Computed values

crystal	symmetry	case	method	result	experiment
monoclinic copper dichromate	C2, No. 5	-	r2SCAN+U	largest local moment 0.66 μ_B; μ_0M_s 0.00 T; energetic preference for ferromagnetism over the lowest-lying alternative ordering -4 meV per magnetic atom	-
monoclinic Fe2SrO4	P21/m, No. 11	-	r2SCAN+U	atomic volume 13 Å³ per atom	Fe2SrO4 (P21/c): volume = 14.32 Å³/atom (diffraction)
Lu2Co15Zn2	R-3m	-	r2SCAN	largest local moment 1.87 μ_B; μ_0M_s 1.19 T; absolute value of the spin polarization at EF 59 %; energetic preference for ferromagnetism over the lowest-lying alternative ordering 134 meV per magnetic atom	-
trigonal La2PHBr2	P3m1, No. 156	treated as non-magnetic	r2SCAN+rVV10	atomic volume 26 Å³ per atom	-